Simulation summary

crystal & symmetry & system & expt. & functional & remark & result \\
\hline
Mg2GeHfO6 & R3 & - & - & HSEsol & - & theoretical largest energy gap near the Fermi level 5.796 eV; theoretical energy separation between the highest filled and lowest empty states 5.796 eV \\
MgCd$_2$Zn$_3$O$_6$ & C2, No. 5 & Sb$_{\mathrm{Cd}}$, 12.5% Sb doping & - & GGA-PBE & - & theoretical largest energy gap near the Fermi level 0.723 eV; theoretical energy separation between the highest filled and lowest empty states 0.000 eV \\
K2PtC2 & P-3m1 & Co substituting for Pt, 1 in 6 & - & r²SCAN & - & theoretical largest energy gap near the Fermi level 0.903 eV; theoretical energy separation between the highest filled and lowest empty states 0.000 eV \\
open-framework silicon (Si24) & Cmcm, No. 63 & Sb$_{\mathrm{Si}}$ (site 1 of 3), 1 out of 36 & undoped Si (orthorhombic o-Si24 (CAS zeolite type), Cmcm): band gap 1.3 eV (quasidirect, approximate) & GGA-PBE & - & theoretical largest energy gap near the Fermi level 0.409 eV; theoretical energy separation between the highest filled and lowest empty states 0.000 eV \\
PbSb2O3S3 & Cm & neutral Sb vacancy, 27-atom cell & - & r2SCAN+rVV10 & - & theoretical largest energy gap near the Fermi level 0.759 eV; theoretical energy separation between the highest filled and lowest empty states 0.545 eV \\
BeAgGaS$_3$ & P-1, no. 2 & neutral antisite Be on the Ag sublattice, 36-atom simulation cell & - & GGA-PBE & - & theoretical largest energy gap near the Fermi level 1.063 eV; theoretical energy separation between the highest filled and lowest empty states 0.000 eV \\
α-silicon nitride & P31c, No. 159 & Sb$_{\mathrm{Si}}$ (site 2 of 2), 1 out of 12 & undoped Si3N4 (P31c): optical gap 5.6 eV (powder, diffuse reflectance edge) & r2SCANh & - & theoretical largest energy gap near the Fermi level 1.829 eV; theoretical energy separation between the highest filled and lowest empty states 1.356 eV; total spin magnetic moment of the cell 1 Bohr magnetons; largest atomic spin magnetic moment 0.236 Bohr magnetons \\
fluorite ceria & - & O$_{\mathrm{i}}^{×}$, supercell size: 24 atoms & undoped CeO2 (Fm-3m): band gap 3.19 eV & HSE & - & theoretical largest energy gap near the Fermi level 3.397 eV; theoretical energy separation between the highest filled and lowest empty states 3.397 eV \\
YScTa$_2$O$_8$ & P2, No. 3 & Hf$_{\mathrm{Sc}}$, 1 out of 4 & - & GGA-PBE & doubtful: the moment doesn't fit the electron count, so bands are partly filled on this k-mesh & theoretical largest energy gap near the Fermi level 4.195 eV; theoretical energy separation between the highest filled and lowest empty states 0.000 eV \\
Sn$_4$S$_7$Te & R3m, No. 160 & In$_{\mathrm{Sn}}$ (next to 6 S), 1 out of 8 & - & GGA-PBEsol & - & theoretical largest energy gap near the Fermi level 0.333 eV; theoretical energy separation between the highest filled and lowest empty states 0.000 eV \\
titanium dioxide & Imma, No. 74 & N$_{\mathrm{O}}$ (site 1 of 2), doped with 12.5% nitrogen and biaxially strained by +3% in the (100) plane & undoped TiO2 (tetragonal): band gap 3.1 eV & HSE03 & doubtful & theoretical largest energy gap near the Fermi level 1.498 eV \\
Al3BiO6 & R3 & point defect Ge_Bi, substituted fraction x = 1/4 & - & GGA-PBE & - & theoretical largest energy gap near the Fermi level 1.585 eV; theoretical energy separation between the highest filled and lowest empty states 0.290 eV \\